Formula  Space group  Case  Theory  Remark  Result  experiment
Hf6PtAl2  P-62m  -3% biaxial strain in the (11-20) plane, other dimensions held  HISS  -  computed band gap 0.00 eV  -
orthorhombic AsF3 (arsenic(III) fluoride)  Pna2_1  P = 1.5 GPa  LDA  -  computed band gap 5.00 eV  -
rhombohedral Pb4SnSe4Te  R3m  -  HISS  -  computed direct gap E_g,dir 0.701 eV  Pb4SnSe4Te (alloy, Fm-3m): band gap = 0.14 eV (300 K, handbook value)
monoclinic PbCaS2  C2/m  -  PBEsol  -  cell volume per atom 24.2 Å3/atom  -
tetragonal Cu4As  I4/m  ε_[110] = -2.4%, uniaxial  r2SCAN+D3(BJ)  -  cell volume per atom 12.1 Å3/atom  -
trigonal Ir2Co  P-3m1  -  HSE06  -  net magnetization 0.63 μ_B/atom  -
monoclinic Cd2PbSeTe2  Cm  -  HISS  -  computed direct gap E_g,dir 2.386 eV  -
trigonal W2ReV3P6  P-31m  -  SOGGA  -  cell volume per atom 13.3 Å3/atom  -
Al2InP3  P6322  -  PBEsol  -  electronic DOS in a window of about ±0.4 eV centered on the Fermi energy 0.312 states/eV per atom  -
tetragonal InTi3  I4/mmm  ε_[001] = +1%, uniaxial  MACE-MPA-0 (machine-learned potential)  -  cell volume per atom 18.1 Å3/atom  -
hexagonal Al4Sc3Ge2  P-62m  -  SCAN+rVV10  -  ΔH_f -0.58 eV atom⁻¹  -
monoclinic Pt3TeS5  Cm  ε_[010] = +3%, uniaxial  r2SCAN+D3(BJ)  -  maximum distance from Pt to its first-shell neighbors 2.630 angstrom; average transverse strain -1.549 %  -
trigonal GaRaO6I  P312  -  r2SCAN  -  calculated density 6.184 g cm⁻³; mean nearest-neighbour distance 1.999 angstrom; cell length a 5.179 angstrom; cell parameter along the c axis 5.996 angstrom; mean distance d_avg of the 6 nearest atoms from the Ga site 1.991 angstrom  -
monoclinic Fe5Si  C2/m  -  N12  -  electronic DOS in a window of about ±0.4 eV centered on the Fermi energy 0.915 states/eV per atom; spin polarization ratio near the Fermi energy -1.89 %; largest single-site spin moment (m_max) 2.278 Bohr magnetons  -
InAlN2  P3m1  at 5 GPa  HSE06  -  cell volume per atom 12.5 Å3/atom  -
BiSe2S3F  P1  -  rVV10  -  calculated density 4.581 g cm⁻³; mean nearest-neighbour distance 2.214 angstrom; cell length a 4.363 angstrom; lattice parameter b 4.781 angstrom; cell parameter along the c axis 8.963 angstrom; mean first-shell distance at the Bi site 2.232 angstrom  -
YAgZrS4  Imma  -  PET-OMAD-S+D3(BJ) (machine-learned potential)  without LO-TO splitting  highest phonon wavenumber at q = 0 (without LO–TO splitting) 357 cm-1  -
ZrTiAs  I4/mmm  at 15 GPa  r2SCAN  without LO-TO splitting  highest phonon wavenumber at q = 0 (without LO–TO splitting) 395 cm-1  -
Ca2Mg2AsSe2Cl  Imm2  -  HSE06  -  computed band gap 2.35 eV  -
HgPbF6  R-3  -  HSE06  -  computed band gap 3.06 eV  -
tetragonal GaNiMg  I4mm  -  rMGGAC  -  electronic DOS in a window of about ±0.2 eV centered on the Fermi energy 0.370 states/eV per atom; Fermi velocity averaged over the Fermi surface 6.048 10⁵ m/s  -
rhombohedral TaLaCa2O6  R-3  biaxial ε_∥ = +1.6%, (0001) plane  PBEsol  -  lowest ω_opt(Γ) (< 0 if imaginary) 117.7 cm-1; ⟨ε_∞⟩ 4.434; direction-averaged n(0) 2.106; birefringence Δn (n_e − n_o) -0.018  -
tetragonal Au2RhZr  P4/mmm  -  PBEsol  without LO-TO splitting  highest phonon wavenumber at q = 0 (without LO–TO splitting) 187 cm-1  -
AgAuN4Te2  P-1  +1.5% uniaxial strain along [010]  rVV10  without LO-TO splitting  highest phonon wavenumber at q = 0 (without LO–TO splitting) 2293 cm-1  -
trigonal CsGeO6I  P312  -  SevenNet-0 (machine-learned potential)  -  elastic stiffness coefficient c44 9.57 GPa; VRH Poisson's ratio 0.288; v_L (polycrystal) 3.872 km/s; shear sound speed (polycrystalline) 2.111 km/s; Debye temperature Θ_D from the average sound velocity 270.1 K  -
rhombohedral ScRbTe2  R-3m  -  PBEsol on HSE06 bands+SOC  -  electron mobility (directional average, 300 K) 28.10 cm2/V·s; 300 K electron mobility parallel to the basal plane 32.50 cm2/V·s; electron mobility along the c axis at room temperature 19.30 cm2/V·s; μ_p at room temperature (isotropic average) 80.05 cm2/V·s; hole mobility perpendicular to the c axis at room temperature 111.6 cm2/V·s; hole mobility parallel to c at room temperature 16.87 cm2/V·s  -
α-V2O5  Pmmn  -1.5% biaxial strain in the (100) plane  HSE06+BSE  -  E_b (lowest direct exciton) 1.126 eV; excitation energy of the lowest-lying bright excitonic state 2.953 eV  -
orthorhombic Al3Ni5  Cmmm  -  r2SCAN  -  ΔH_f -0.57 eV atom⁻¹  -
rhombohedral CaTiO3 (calcium titanium oxide)  R3c  -  r2SCAN  -  lowest ω_opt(Γ) (< 0 if imaginary) 106.5 cm-1; ⟨ε_∞⟩ 5.226; direction-averaged n(0) 2.286; birefringence Δn (n_e − n_o) -0.088  CaTiO3 (Pnma): electronic permittivity = 5.7 (single crystal, infrared reflectivity fit); CaTiO3 (perovskite, Pnma): refractive index = 2.34 (mean index); CaTiO3 (perovskite, orthorhombic, Pnma): size of the birefringence = 0.002 (single crystal, at 589 nm)
tetragonal IrSrSi  P4/nmm  -  PBEsol  -  computed band gap 0.00 eV  -
tetragonal IrLaGe3  I4mm  -  rev-vdW-DF2  -  electronic DOS in a window of about ±0.2 eV centered on the Fermi energy 0.293 states/eV per atom  -
tetragonal Ga2Co  P4/mmm  -  PBEsol+DMFT  -  computed band gap 0.00 eV  -